- pyrochlore Cd2Os2O7: DFT-r2SCAN largest site-resolved magnetic moment 1.13 μB, volume magnetization μ0M 0.00 T; vs measured: ordered moment = 0.59 μB (for Os, by neutron diffraction)
- Rb2NaTiF6 [Immm]: r2SCAN+U (remark: the magnetic order is undecided) largest site-resolved magnetic moment 0.72 μB, volume magnetization μ0M 0.08 T, energy of the lowest non-ferromagnetic order relative to the ferromagnetic state 0.0 meV per magnetic atom
- Li3Cu2O4 [C2/m]: DFT-r2SCAN (remark: the magnetic order is undecided) largest site-resolved magnetic moment 0.36 μB, volume magnetization μ0M 0.13 T, absolute DOS spin polarization at EF 100 %
- Ba3NiO4 [R3c]: r2SCAN+U (remark: the magnetic order is undecided) largest site-resolved magnetic moment 1.47 μB, volume magnetization μ0M 0.16 T, energy of the lowest non-ferromagnetic order relative to the ferromagnetic state 0.0 meV per magnetic atom
- U2Ti3Si4 [P21/c]: DFT-r2SCAN (remark: the magnetic order is undecided) largest site-resolved magnetic moment 2.01 μB, volume magnetization μ0M 0.04 T, absolute DOS spin polarization at EF 1 %, energy of the lowest non-ferromagnetic order relative to the ferromagnetic state -3 meV per magnetic atom
- MnMo2O7 [R-3]: DFT-r2SCAN largest site-resolved magnetic moment 4.09 μB, volume magnetization μ0M 0.00 T, energy of the lowest non-ferromagnetic order relative to the ferromagnetic state -10 meV per magnetic atom
- MgFeInS4 [P21/m]: DFT-r2SCAN largest site-resolved magnetic moment 3.52 μB, volume magnetization μ0M 0.00 T, energy of the lowest non-ferromagnetic order relative to the ferromagnetic state -187 meV per magnetic atom
- NdMnSiH [P4/nmm]: DFT-r2SCAN (remark: 4f moments left out) largest site-resolved magnetic moment 3.52 μB, volume magnetization μ0M 0.00 T, absolute DOS spin polarization at EF 0.0 %, energy of the lowest non-ferromagnetic order relative to the ferromagnetic state -219 meV per magnetic atom
- Sr2NiO2Cl2 [I4/mmm]: r2SCAN+U largest site-resolved magnetic moment 1.63 μB, volume magnetization μ0M 0.00 T, energy of the lowest non-ferromagnetic order relative to the ferromagnetic state -102 meV per magnetic atom
- Sr2CoFeO6 [R-3m]: DFT-r2SCAN largest site-resolved magnetic moment 2.71 μB, volume magnetization μ0M 0.51 T, absolute DOS spin polarization at EF 100 %, energy of the lowest non-ferromagnetic order relative to the ferromagnetic state 9 meV per magnetic atom; vs measured: SrFe0.5Co0.5O3 (alloy, Pm-3m): saturation moment per atom = 0.604 μB
- K5Ag3F12 [P-1]: DFT-r2SCAN largest site-resolved magnetic moment 0.79 μB, volume magnetization μ0M 0.00 T
- LaNiPt4 [P6/mmm]: DFT-r2SCAN largest site-resolved magnetic moment 0.81 μB, volume magnetization μ0M 0.12 T, absolute DOS spin polarization at EF 13 %, energy of the lowest non-ferromagnetic order relative to the ferromagnetic state 5 meV per magnetic atom
- Mn5IrSn2 [P4/mmm]: DFT-r2SCAN largest site-resolved magnetic moment 3.98 μB, volume magnetization μ0M 0.00 T, absolute DOS spin polarization at EF 0.0 %, energy of the lowest non-ferromagnetic order relative to the ferromagnetic state -153 meV per magnetic atom
- RbHgF4 [I41/a]: DFT-r2SCAN largest site-resolved magnetic moment 0.33 μB, volume magnetization μ0M 0.00 T, energy of the lowest non-ferromagnetic order relative to the ferromagnetic state -2.5 meV per magnetic atom
- MnNbO4 [C2/m]: r2SCAN+U largest site-resolved magnetic moment 3.33 μB, volume magnetization μ0M 0.00 T, energy of the lowest non-ferromagnetic order relative to the ferromagnetic state -2.3 meV per magnetic atom
- Ru2O5 [C2/c]: PBE0 largest site-resolved magnetic moment 1.26 μB, volume magnetization μ0M 0.00 T